C12H8O10P2W2 (P-1): calculated and measured properties

Volume: calculated: r2SCAN+rVV10 13.53 Å³/atom | measured: 13.95 Å³/atom (103 K, diffraction)